{"formula": "LiPdAl2", "sg": "Fm-3m", "xc": "PET-OMAD-S (machine-learned potential)", "V/N [Å³/atom]": 13.8, "expt.": "volume = 13.81 Å³/atom (diffraction)"}
{"formula": "fcc Ti", "xc": "PW91", "density of states within about 0.2 eV of the Fermi energy [states/eV per atom]": 1.657, "mean carrier speed at the Fermi energy [10⁵ m/s]": 3.554}
{"formula": "Ca3NSb", "sg": "Pm-3m", "case": "+1.6% uniaxial strain along [001], other dimensions held", "xc": "TASK", "reciprocal of the direction-averaged inverse hole effective mass [mₑ]": 0.275}
{"formula": "In2GaP3", "sg": "I-4m2", "xc": "DFT-PBE", "enthalpy of formation [eV atom⁻¹]": -0.29}
{"formula": "Sc2InN3", "sg": "P-3m1", "xc": "DFT-PBE", "effective mass of electrons [mₑ]": 0.52}
{"formula": "C15 MgCu2", "xc": "DFT-PBEsol", "density of states within about 0.2 eV of the Fermi energy [states/eV per atom]": 0.416, "orientationally averaged unscreened plasma frequency [eV]": 7.500, "direction-averaged resistivity scaling figure of merit (ρ_0λ) [10⁻¹⁶ Ω m²]": 8.059}
{"formula": "HfTaC2", "sg": "P4/nmm", "xc": "DFT-PBEsol", "lattice constant a [Å]": 3.195, "cell parameter along the c axis [Å]": 9.032, "density ρ [g/cm^3]": 13.81, "average nearest-neighbor distance ⟨d_NN⟩ [Å]": 2.222, "expt.": "Ta0.5Hf0.5C (alloy, rock salt, Fm-3m): density = 13.6 g/cm³ (X-ray diffraction)"}
{"formula": "beta-SiC", "case": "ε_[111] = +1.5%, uniaxial", "xc": "DFT-PBEsol", "longitudinal wave speed c_L in a polycrystal [km/s]": 11.99, "transverse wave speed c_T in a polycrystalline solid [km/s]": 7.618, "Debye temperature from elastic constants [K]": 1140, "expt.": "SiC (P63mc): transverse speed of sound = 7.64 km/s (ceramic, pressureless sintered Enhanced Hexoloy, residual porosity, density 3.156 g/cm3, ultrasonic); unstrained SiC (3C, F-43m): Debye temperature = 1200 K; unstrained SiC (cubic, F-43m): longitudinal speed of sound = 11.2 km/s"}
{"formula": "MoB", "sg": "P-6m2", "case": "at the lattice parameters of MoC", "xc": "DFT-PBEsol", "in-plane ρλ product [10⁻¹⁶ Ω m²]": 5.924, "out-of-plane (c-axis) ρλ product [10⁻¹⁶ Ω m²]": 3.568}
{"formula": "Sc2AlN3", "sg": "P-3m1", "xc": "DFT-PBE", "V/N [Å³/atom]": 10.5}
{"formula": "Cs2HfI6", "sg": "Fm-3m", "xc": "optB88-vdW", "Voigt-Reuss-Hill Poisson ratio ν_VRH": 0.277, "longitudinal wave speed c_L in a polycrystal [km/s]": 2.136, "transverse wave speed c_T in a polycrystalline solid [km/s]": 1.186, "Debye temperature from elastic constants [K]": 111.1}
{"formula": "GaAlSb2", "sg": "P-4m2", "xc": "PBE+D3", "V/N [Å³/atom]": 29.5}